At the revPBE level, A15 trivanadium silicide shows a computed band-gap energy of 0.00 eV. When it is measured, the band gap is 0 eV (a metal, no gap).
At the PBEsol level, diniobium pentoxide (space group I4/mmm, tetragonal) shows an E_f of -2.56 eV/atom. Experimentally, Nb2O5 (phase not stated) has a formation enthalpy of -1905 kJ/mol (298 K).
At the PBEsol level, cadmium tin diphosphide (space group P3m1, trigonal) (+1% uniaxial strain along [11-20]) shows an average transverse strain of -0.365 %.
According to PBE, Li2TaSbO6 (space group R3) has an atomic volume of 10.9 Å3/atom.
According to PBE, PbSnSeTe (space group R3m) has an E_f of -0.45 eV/atom.
At the SevenNet-0 (machine-learned potential) level, HfZr2TiSi8 (space group Cm) shows a frequency of the lowest Γ-point optical mode (negative values denote imaginary frequencies) of 92.81 cm⁻¹.
At the PBEsol level, Cu (space group Fm-3m) shows an atomic volume of 11.3 Å3/atom. In the lab, Cu (Fm-3m) shows a volume of 11.58 Å³/atom (diffraction).
At the HSE06+D3(BJ)-ATM level, zinc telluride (space group P6_3mc, hexagonal) shows a computed band-gap energy of 2.08 eV. In the lab, ZnTe (cubic, F-43m) shows a band gap of 2.2 eV (298 K).
According to r2SCAN, Ir2AgCuAl12 (space group P3m1) (at 20 GPa) has a ΔV/V_0 of -13.54 %.
According to PBE, Hg4CBr4 (space group I4/mmm, tetragonal) has an E_f of 0.29 eV/atom.
According to rSCAN, ZrTiVN3 (space group P3m1) has a DOS within ~0.4 eV of E_F of 0.538 states/eV per atom.
According to PBEsol, tritin tetranitride (space group P31c, trigonal) has an electron effective mass m* of 0.10 m0.